- ordered PdSe0.5S1.5 (#4), (001)-plane biaxial strain: -2.4%: r²SCAN+rVV10 cell parameter a 5.511 Å, unit-cell parameter b 5.413 Å, c lattice constant 7.920 Å, ρ 5.455 g/cc, nearest-neighbor distance averaged over all atoms 2.209 Å, minimum distance from Se to its nearest neighbors 2.233 Å
- TiRuNi3Ga3 (Amm2): MACE-MPA-0 (machine-learned potential) lowest optical phonon frequency at Γ (imaginary shown as negative) 43.45 cm-1
- Li2ZnTi3O8 (lithium zinc titanium oxide) (#198), (001) plane strained biaxially by +1.6%, remaining dimensions unchanged: DFT-PBEsol theoretical E_gap 3.22 eV
- Ba2AuAg3Sn4 intermetallic (#115): DFT-PBEsol average DOS within approximately ±0.2 eV of the Fermi level 0.512 states/eV per atom
- Ba2AgSbO6 (#87), +1.2% uniaxial strain parallel to [001]: DFT-PBEsol theoretical direct gap E_g,dir 0.995 eV
- MgGeIn2O5 (P3m1): r²SCAN+rVV10 volume 12.5 Å³ per atom
- Sn2Te3 (tin telluride) (#166), (0001)-plane biaxial strain: +1.2%: DFT (LDA) (remark: doubtful) strain energy 1.131 meV per atom
- PbMgZnSe3 (lead magnesium zinc selenide) (#156): DFT-HSE06 ρ 5.114 g/cc, nearest-neighbor distance averaged over all atoms 2.602 Å, cell parameter a 4.186 Å, c lattice constant 11.42 Å, Mg-site bond length averaged over the 4 nearest neighbours 2.560 Å
- Ni7Au2 intermetallic (#189): DFT-PBEsol net magnetic moment μ 0.48 μB per atom
- Mg2ZnSe2Te (#119): DFT-PBEsol ρ 4.092 g/cc, nearest-neighbor distance averaged over all atoms 2.561 Å, cell parameter a 4.230 Å, c lattice constant 18.12 Å, Mg-site bond length averaged over the 4 nearest neighbours 2.660 Å
- CS2 (#62), under 1.5 GPa: PBEsol+D3(BJ) (remark: without LO-TO splitting) highest optical phonon frequency at Γ 1532 cm-1 [expt.: CS2 (Cmce) at ambient pressure: highest zone-centre phonon = 1530 cm⁻¹ (ATR infrared)]
- Mn3SeO8 (#3): DFT-r2SCAN (remark: not the ground state) theoretical E_gap 0.00 eV
- Ag3POTe3 (#8): DFT-HSE06 ρ 5.645 g/cc, nearest-neighbor distance averaged over all atoms 2.282 Å, cell parameter a 9.549 Å, unit-cell parameter b 8.555 Å, c lattice constant 7.054 Å, β angle of the conventional unit cell 129.7 degrees
- Rb4PtAs2 (R-3m): vdW-DF3-opt2 E_f -0.39 eV per atom
- Mg7Bi2 intermetallic (#162): DFT (LDA) (remark: doubtful: it includes the strain energy of another functional's geometry) E_f -0.05 eV per atom
- FeNb2S6 (iron niobium sulfide) (#8): MS0 (remark: doubtful) hole conductivity effective mass (directional harmonic mean) 1.810 m₀